DFT results

* YAl<sub>31</sub>Sb<sub>16</sub>P<sub>16</sub> (C2, No. 5): HSEsol V/N 24.4 A^3/atom
* Cu3AsSe4 (I-42m): r²SCAN+rVV10 V/N 21.1 A^3/atom
* La<sub>2</sub>Sn<sub>2</sub>SiO<sub>9</sub> (C2/m, No. 12): r2SCAN V/N 13.4 A^3/atom
* beta-Rb<sub>2</sub>C<sub>2</sub>O<sub>4</sub>: r²SCAN+rVV10 V/N 15.6 A^3/atom; vs measured: volume 16.09 Å³/atom (diffraction)
* LiAg<sub>7</sub>Ga<sub>8</sub>O<sub>16</sub> (C2/m, No. 12): r²SCANh V/N 11.8 A^3/atom
* Zr<sub>5</sub>Ga<sub>3</sub> (I4/mcm, No. 140): r2SCAN V/N 20.1 A^3/atom
* ordered Mg<sub>0.75</sub>Zn<sub>0.25</sub>S (Pmn2<sub>1</sub>, No. 31): r²SCAN+rVV10 V/N 21.7 A^3/atom
* MnMoN<sub>2</sub> (Pbcm, No. 57): r2SCAN V/N 10.0 A^3/atom